First-principles data

Task: estimate the HSE06@PBE result for BaHI (P4/nmm).
Answer: calculated smallest direct gap 3.432 eV

Task: estimate the B3LYP result for BeCd$_2$SeTe$_2$ (I$\bar{4}$m2).
Answer: calculated smallest direct gap 2.193 eV

In experiments on CuS2Sc (P3m1), the smallest direct gap is 2.3 eV (optical absorption).
Q: What does WC give for CuS$_2$Sc (P3m1)?
A: The calculated smallest direct gap is 1.484 eV.

Q: What does HSE06@PBE give for Cd2SSe (P-4m2) (+2% uniaxial strain along [001])?
A: The calculated smallest direct gap is 1.590 eV.

Task: estimate the GW (G0W0@PBEsol) result for GaAl2Sb2As (I-4m2).
Answer: calculated smallest direct gap 1.043 eV

Q: What does HSE06@PBE give for Ba$_2$LaO$_6$Ta (R$\bar{3}$)?
A: The calculated smallest direct gap is 5.662 eV.

Task: estimate the r2SCAN+rVV10 result for AlIn$_2$N$_4$Sc (I$\bar{4}$m2).
Answer: calculated smallest direct gap 1.657 eV

Task: estimate the HSEsol result for antifluorite Li$_2$Se (Fm$\bar{3}$m) (at 6 gigapascals).
Answer: calculated smallest direct gap 4.953 eV

Task: estimate the HSE06@PBE result for GaN$_2$Y (P3m1) ((11$\bar{2}$0) in-plane biaxial strain of -0.75%).
Answer: calculated smallest direct gap 2.201 eV

Task: estimate the PBEsol result for BeCdTe$_3$Zn (P3m1).
Answer: calculated smallest direct gap 1.154 eV

Experimentally, GaN (P63mc) at ambient pressure has a band gap of 3.45 eV (298 K, direct).
Task: estimate the HSE06@PBE result for GaN (at 6 gigapascals).
Answer: calculated smallest direct gap 3.439 eV

Q: What does HSE06@PBE give for InNaSe$_2$ (R$\bar{3}$m)?
A: The calculated smallest direct gap is 2.075 eV.

Task: estimate the PBE result for CaCN2 (R-3m).
Answer: calculated smallest direct gap 4.364 eV

Task: estimate the HSE06@PBE result for InLiO$_2$ (I4$_1$/amd) ((001) in-plane biaxial strain of +2%).
Answer: calculated smallest direct gap 3.953 eV

Q: What does vdW-DF-C09 give for B$_2$NP (I$\bar{4}$2d) ((110) in-plane biaxial strain of +1.5%)?
A: The calculated smallest direct gap is 2.278 eV.

Q: What does PBE0@PBE give for AlBN$_2$ (R3m) (-1% [0001] uniaxial strain)?
A: The calculated smallest direct gap is 6.066 eV.